Computed values

| formula | symmetry | system | theory | remark | result | measured |
|---|---|---|---|---|---|---|
| YCN | C2/m | - | DFT-LDA | doubtful: it includes the strain energy of another functional's geometry | formation energy per atom -0.71 eV atom⁻¹ | - |
| rhombohedral ordered In0.5Al0.5Te | R-3m, #166 | using the LiAlTe2 cell parameters | DFT (PBE) | - | D(E) averaged from about 0.2 eV below to about 0.2 eV above EF 0.374 states/eV per atom; ⟨vF⟩ 8.005 10⁵ m/s | - |
| orthorhombic Sr6SiGeO2 | Pmma, #51 | (001) biaxial strain, ε∥ = +2.4%, ε⊥ = 0 | DFT (PBE) | doubtful: the gap is so narrow that the bands may be inverted | electron effective mass 0.13 m0 | - |
| orthorhombic In2GaAlP4 | Fmm2, #42 | - | HSE06@PBE | - | calculated minimum direct band gap 1.975 eV | - |
| tetragonal Ta2Al | P42/mnm, #136 | using the V2Al cell parameters | r2SCAN+SOC | - | D(E) averaged from about 0.4 eV below to about 0.4 eV above EF 0.504 states/eV per atom | - |
| trigonal ZrMoCN | P3m1, #156 | - | SevenNet-l3i5 (machine-learned potential) | - | bulk elastic modulus 288 GPa | - |
| fcc Sn | - | - | LDA+SOC | - | D(E) averaged from about 0.2 eV below to about 0.2 eV above EF 0.521 states/eV per atom; ⟨vF⟩ 14.90 10⁵ m/s | - |
| orthorhombic ZrPdSi2 | Pmc21, #26 | - | DFT (PBE) | - | average volume per atom 16.6 Å^3/atom | - |
| 21R-SiC | R3m, #160 | [1-100] axis strained by -3%, remaining dimensions unchanged | EDIP (force field) | - | ΔE vs. the undeformed cell 13.17 meV per atom; stress along the uniaxial loading direction (positive for tension) -13.75 GPa | - |
| Hf2TiN3 | I4/mmm | +3% shear strain between [110] and [001] | DFT (PBE) | - | calculated energy band gap 0.00 eV | - |
| orthorhombic Fe2Co | Fmmm, #69 | (010) in-plane biaxial strain of -0.75% | DFT (PBEsol) | - | maximum first-shell bond length around cobalt 2.428 angstrom; strain along the (010) plane normal 0.547 % | - |
| CrVO4-type PVO4 | Cmcm | -2.25% biaxial strain in the (001) plane | r2SCAN meta-GGA | doubtful | ΔE vs. the undeformed cell 10.06 meV per atom | - |
| TaP | P-6m2 | - | LDA+SOC | - | calculated energy band gap 0.00 eV | TaP (I41md): band gap 0 eV (metallic, no gap) |
| orthorhombic TiV2NbO8 | Cmmm, #65 | (001) in-plane biaxial strain of -0.5% | DFT (PBEsol) | - | magnetic moment 0.25 μB/atom | - |
| cubic LiMg2Pt | Fm-3m, #225 | (111) in-plane biaxial strain of +1% | PET-OMAD-S (machine-learned potential) | - | ΔE vs. the undeformed cell 1.577 meV per atom; mean in-plane stress σ∥ (positive = tensile) 1.556 GPa | - |
| tetragonal RuFe2Pt | P4/mmm, #123 | - | DFT-LDA | - | magnetic moment 0.00 μB/atom | - |
| w-BN | P63mc, #186 | (0001) in-plane biaxial strain of -3% | PBE0@PBE | - | calculated energy band gap 6.89 eV | unstrained BN (phase not stated): band gap 6.0 eV |
| cubic Na3AuO | Pm-3m, #221 | - | DFT (PBEsol) | doubtful | static dielectric constant κ 11.9 | - |
| monoclinic Mo2S3 | P21/m, #11 | (100) biaxial strain, ε∥ = +2.4%, ε⊥ = 0 | GFN1-xTB (tight binding) | doubtful: it relaxed to a cell whose proportions differ from the given one's by over 8% | D(E) averaged from about 0.2 eV below to about 0.2 eV above EF 0.207 states/eV per atom; ΔE vs. the undeformed cell 9.686 meV per atom; mean in-plane stress σ∥ (positive = tensile) 3.254 GPa | - |
| β-NiMn | - | under 10 GPa pressure | DFT (PBEsol) | - | average volume per atom 11.2 Å^3/atom | NiMn (P4/mmm) at ambient pressure: volume 11.89 Å³/atom (diffraction) |
| trigonal B3ScAl2N6 | P31m, #157 | - | PET-MAD-S 1.6 (machine-learned potential) | without LO-TO splitting | highest-frequency Γ mode without LO–TO splitting 1069 cm⁻¹ | - |
| CaCdPb | P-62m | - | PET-OMat-S (machine-learned potential) | - | formation energy per atom -0.40 eV atom⁻¹ | - |
| rhombohedral LaCu2Si | R-3m, #166 | - | DFT (PBEsol) | - | formation energy per atom -0.42 eV atom⁻¹ | - |
| tetragonal PrFe2GaP | I4mm, #107 | - | DFT-LDA | doubtful | crystallographic density Dx 7.747 g/cm³; average distance from each atom to its closest neighbor 2.376 angstrom; lattice parameter a 3.931 angstrom; unit-cell parameter c 9.801 angstrom; average distance from the P site to its 4 nearest neighbors 2.169 angstrom | - |
| cubic Ru4C | Pm-3m, #221 | - | r2SCAN meta-GGA | - | formation energy per atom 0.42 eV atom⁻¹ | - |
| diamond cubic Si | Fd-3m, #227 | - | optB86b-vdW | without LO-TO splitting | highest-frequency Γ mode without LO–TO splitting 504 cm⁻¹ | highest zone-centre phonon 521 cm⁻¹ (at room temperature, by Raman spectroscopy) |
| trigonal HfSnS3Se | P3m1, #156 | +2.4% [1-100] uniaxial strain | rev-vdW-DF2 | - | lattice parameter a 3.747 angstrom; unit-cell parameter c 11.83 angstrom; crystallographic density Dx 5.532 g/cm³; average distance from each atom to its closest neighbor 2.591 angstrom; shortest S nearest-neighbour distance 2.549 angstrom; maximum first-shell bond length around sulfur 2.628 angstrom | - |
| orthorhombic ZnMnNiO4 | Imma, #74 | - | DFT (PBE) | - | average volume per atom 10.3 Å^3/atom | - |
| tetragonal GaAs | P4/mmm, #123 | - | PET-MAD-S 1.6 (machine-learned potential) | - | average volume per atom 19.8 Å^3/atom | GaAs (F-43m): volume 22.59 Å³/atom (diffraction) |
| monoclinic Al2TaCo3 | Cm, #8 | - | DFT (PBEsol) | - | magnetic moment 0.08 μB/atom | - |
| ordered Hf0.8Zr0.2Se2 | - | freestanding sheet | DFT (PBEsol) | - | ionization potential 5.47 eV | - |
| rhombohedral GaP | R-3m, #166 | - | HSE06@PBE | - | calculated energy band gap 1.44 eV | GaP (phase not stated): band gap 2.24 eV (indirect, approximate) |